Calculated properties

Formula	Symmetry	Case	Functional	Remark	Result	experiment
VBO4	P21/c, No. 14	-	r2SCAN	-	ρ 2.40 g/cc; decomposition energy ΔEd (compound minus competing phases) 22 meV per atom; cohesive energy 6.19 eV atom⁻¹	-
Ca6La14BeSn7O42	R3, No. 146	-	r2SCAN	-	mean atomic volume 14.3 Å3/atom	-
YCuO3	P63cm, No. 185	-	r²SCAN+U	-	formation enthalpy -2.25 eV atom⁻¹	-
ZnWN2	P63/mmc, No. 194	-	HSE06	-	net spin moment 0.00 μ_B/atom	-
LaBi8Fe7(BO3)16	P-1, No. 2	-	r²SCAN+U	-	K0 133 GPa	-
Bi2TeS2	P321, No. 150	scheme: MBD-FI, parts: layers	HSE06+TS	-	exfoliation energy per unit area (HSE06+TS-vdW) 12.1 meV/Å²	-
L12 trititanium aluminide	-	-	r2SCAN	-	K0 109 GPa	Ti3Al (P63/mmc): bulk modulus = 113 GPa
Sc4NbC4I	R-3m	-	r2SCAN	-	K0 135 GPa	-
CaNi4As2	P42/mnm	-	r2SCAN	-	formation enthalpy -0.54 eV atom⁻¹	-
KBaSrYTi4O12	Imm2, No. 44	-	HSE06	-	calculated smallest valence-to-conduction band separation at the same k-point 3.80 eV; calculated SOC-corrected band gap 3.77 eV; ρ 4.82 g/cc; decomposition energy ΔEd (compound minus competing phases) 27 meV per atom	-
LuBiO4	P2/c, No. 13	-	r2SCAN	-	calculated smallest valence-to-conduction band separation at the same k-point 1.01 eV	-
Cu5PdSe4	P-4, No. 81	(0 0 1) face	r2SCAN	-	workfunction 4.96 eV	-
Zr2Fe3Ni	R-3m, No. 166	(20-25) face	r2SCAN	-	surface energy per unit area 2.47 J m-2	-
CaLa5Si12ON21	P1, No. 1	-	an estimate of Ce³⁺'s light (r²SCAN+U ΔSCF and a learned potential's force constants)	-	estimated Stokes shift for trivalent cerium 0.43 eV; estimated FWHM of each of the two Ce³⁺ emission bands at 300 K 280 meV	-
La3InO6	R-3, No. 148	(12-32) face	r2SCAN	-	surface energy per unit area 1.03 J m-2	-
monoclinic gadolinium oxide	-	(2 0 -1) face	r²SCAN+rVV10	-	surface energy per unit area 1.05 J m-2	-
AgTiTa6S14	P63/m, No. 176	-	r2SCAN	-	net spin moment 0.00 μ_B/atom	-
YSn2Ge	Cmcm	(010) surface	r2SCAN	-	surface energy per unit area 0.85 J m-2	-
BaMg3Al2Ge2O10Cl2	C2	-	r2SCAN	-	calculated smallest valence-to-conduction band separation at the same k-point 5.10 eV	-
CdIn2GeN4	Pmn21, No. 31	-	DD-RSH-CAM with spin-orbit coupling	-	offset of the lowest direct gap above the band gap calculated with DD-RSH-CAM 0.00 eV	-
Se2O5	P21/c	-	HSE06	-	calculated smallest valence-to-conduction band separation at the same k-point 4.68 eV; calculated SOC-corrected band gap 4.67 eV	-
Ba2ZnWO6	Fm-3m	-	r2SCAN	-	formation enthalpy -2.71 eV atom⁻¹	-
HgZnIn2Ga2Sn2As2P6	P1, No. 1	-	DD-RSH-CAM with spin-orbit coupling	-	offset of the lowest direct gap above the band gap calculated with DD-RSH-CAM 0.00 eV	-
Cu3Ga4Se8	P1, No. 1	(1 1 0) face	r2SCAN	on the Se side of (110), O next to Ga, H to Se	r2SCAN E_act for surface dissociation of H2O (gas-phase initial state) 0.13 eV; DFT-r2SCAN reaction barrier for H2O dissociation from the adsorbed molecular precursor 1.07 eV; r2SCAN TS energy for H2O dissociation relative to the gas-phase molecule and clean surface 0.13 eV; r2SCAN final-state (FS) energy of H2O split into neighbouring adsorbates -0.17 eV	-
Mn4Sb2O9	P-1, No. 2	-	r²SCAN+U	-	ρ 5.64 g/cc; decomposition energy ΔEd (compound minus competing phases) 5 meV per atom	-
CsCuMoTe4	I-4, No. 82	-	HSE06	-	calculated smallest valence-to-conduction band separation at the same k-point 1.21 eV; calculated SOC-corrected band gap 0.79 eV	-
Ni9Al2O12	C2/m, No. 12	(0 1 1) face	r²SCAN+U	-	surface energy per unit area 1.66 J m-2	-
HfTi2Mo3C6	R3m, No. 160	(01-15) face	r2SCAN	-	surface energy per unit area 2.74 J m-2	-
Ba6Mo5O20(BO3)	P-1, No. 2	-	r²SCANh	-	calculated band gap 2.44 eV	-
cubic cadmium telluride	-	-	r²SCAN+rVV10	-	electron density-of-states effective mass 0.09 mₑ; hole DOS mass 1.68 mₑ; minimum CB to CB+1 separation ΔE_min around the CBM 3.71 eV; electron effective mass in the lightest direction 0.10 mₑ; heaviest principal electron mass 0.10 mₑ; splitting between the spin-up and spin-down conduction band minima 0.00 eV	electron mass = 0.11 m_e (zincblende, 300 K)
BaLu2Te4	Pnma	start: r²SCAN	GW (G0W0@r²SCAN)	-	calculated band gap 1.80 eV	-
Cs2GeSi	C2/c, No. 15	-	r²SCAN+rVV10	-	shear modulus 6 GPa; Young's modulus E 16 GPa	-